Calculations on Co2NiGe6 in P-3m1 with DFT (PBEsol) yield an average volume per atom of 14.7 A^3/atom. Calculations on W2CrAlN2 in P4mm (-1.5% biaxial strain in the (001) plane) with DFT (PBEsol) yield an average volume per atom of 11.1 A^3/atom. With DFT (PBEsol), we obtain for NaCl-type AgI an average volume per atom of 26.8 A^3/atom. In the lab, AgI (P6mm) shows a volume of 34.45 Å³/atom (diffraction). Calculations on PbGeC₂ in P4̄m2 (uniaxially strained by +2% along [110]) with DFT (r2SCAN) yield an average volume per atom of 15.0 A^3/atom. With rev-vdW-DF2, we obtain for InLiO in C2/m (at 8 GPa) an average volume per atom of 15.0 A^3/atom. Calculations on Co₂NCl in P4̄m2 with PET-MAD-S 1.6 (machine-learned potential) yield an average volume per atom of 12.4 A^3/atom. Calculations on Au₂ClBr in I4₁md with SevenNet-0+D3(BJ) (machine-learned potential) yield an average volume per atom of 26.7 A^3/atom. With DFT (PBE), we obtain for Cd₂SO in P4/mmm an average volume per atom of 17.3 A^3/atom.